As measured, ScPd (Pm-3m) has a formation enthalpy of -179 kJ/mol. SevenNet-l3i5 (machine-learned potential) gives ScPd in Pm-3m a formation energy from the elements of -0.90 eV/atom. SevenNet-0 (machine-learned potential) predicts that monoclinic Mg2TiGeO6 in C2/m ((1,1) superlattice) has an incompressibility of 152 GPa. vdW-DF3-opt1 gives Mo3W3Si2 in R-3 (2 + 2 superlattice) a mean atomic volume of 14.7 Å^3/atom. r2SCAN gives Ti4CrWAl2Ga2 in P2/m (2 + 2 superlattice) a mean atomic volume of 16.1 Å^3/atom. BEEF-vdW predicts that tetragonal Co2PtPdSi2 in P-4m2 (remark: doubtful: it includes the strain energy of another functional's geometry) has a formation energy from the elements of -0.38 eV/atom. HSE06 predicts that tetragonal CdTiGa2 in P4/mmm has an incompressibility of 102 GPa. TASK predicts that orthorhombic ordered LaYMgAl0.5Ga0.5 in Pma2 ((2,2) superlattice) has an electronic DOS in a window of about ±0.4 eV centered on the Fermi energy of 0.553 states/eV per atom. PBEsol predicts that hexagonal CsRbAgCuTe2 in P-6m2 ((2,2) superlattice) has a mean atomic volume of 33.4 Å^3/atom. MACE-MPA-0 (machine-learned potential) predicts that trigonal ordered Ga0.5Al0.5P0.75Sb0.25 in P3m1 has a Hill shear modulus of 35.41 GPa, a polycrystalline Young's modulus (Hill) of 92.10 GPa, a C11 of 119.3 GPa, a C12 of 52.89 GPa, a C13 of 49.58 GPa and a C33 of 152.4 GPa. r2SCAN predicts that rhombohedral Ca2La2Zn2Al in R3m ((4,4) superlattice) has a formation energy from the elements of -0.20 eV/atom. Experimentally, NbC (Fm-3m) has a volume of 11.16 Å³/atom (diffraction). r2SCAN predicts that rock-salt columbium carbide in Fm-3m has a mean atomic volume of 11.3 Å^3/atom. HSE06 predicts that Ag2InGaO4 in P2/m (1 + 1 superlattice) has a formation energy from the elements of -1.19 eV/atom. r2SCAN gives NaPoSeS in I-4m2 (1 + 1 superlattice) a formation energy from the elements of -0.59 eV/atom. PBEsol predicts that Mg3ZnSeSTe2 in Pmm2 (1 + 1 superlattice) has a mean atomic volume of 27.4 Å^3/atom. r2SCAN gives IrRuO4 in P21/c (1 + 1 superlattice) (remark: doubtful) a mean bond length at the Ir site for 6-fold coordination of 2.004 Å. LDA predicts that HfVTe4 in P-3m1 (1 + 1 superlattice) has an incompressibility of 44 GPa. TM predicts that Ti6ZnSn in P4/mmm (2 + 2 superlattice) has an electronic DOS in a window of about ±0.4 eV centered on the Fermi energy of 1.316 states/eV per atom. LDA predicts that trigonal Hf6CN in P312 has a theoretical band gap of 0.00 eV. PET-OMAD-S (machine-learned potential) gives trigonal AgAuIn4 in P-3m1 ((2,2) superlattice) an incompressibility of 57 GPa. Experiment gives SnO2 (P42/mnm) a volume of 11.97 Å³/atom (diffraction). HSE06 gives fluorite-type tin(IV) oxide a mean atomic volume of 10.7 Å^3/atom. PBEsol predicts that tetragonal LaYC4 in P4/mmm ((1,1) superlattice) has a formation energy from the elements of -0.14 eV/atom. PET-OMat-S (machine-learned potential) gives cubic HfNi4Hg in F-43m a mean atomic volume of 13.5 Å^3/atom. MGGAC gives tetragonal Fe2CuCo2NiCd2 in P-4m2 an electronic DOS in a window of about ±0.4 eV centered on the Fermi energy of 0.490 states/eV per atom, a spin polarization around the Fermi energy of -43.23 % and a maximum spin magnetic moment on a single atom of 3.089 μB. MACE-MPA-0 (machine-learned potential) predicts that Ti2W4MnCo in P-4m2 (1 + 1 superlattice) has a formation energy from the elements of -0.09 eV/atom.